DFT results

Formula & Space group & Theory & Remark & Result & experimental value \\
\hline
Ba$_{2}$N & R3m, No. 160 & r2SCAN+rVV10 & - & volume 33.4 Å3/atom & Ba2N (R-3m): volume 35.03 Å³/atom (293 K, diffraction) \\
MgSi$_{2}$B$_{12}$ & Pnma, No. 62 & r²SCAN & - & theoretical band-gap energy 2.11 eV & - \\
LaBiGa2O6 & Cmc21 & a fit to the RPA's screening (on r2SCAN's bands) & - & inverse screening radius 1.44 Å⁻¹ & - \\
Nd2Pt2O7 & Fd-3m & r²SCAN & 4f moments left out & magnetization M 0.00 μB per atom & - \\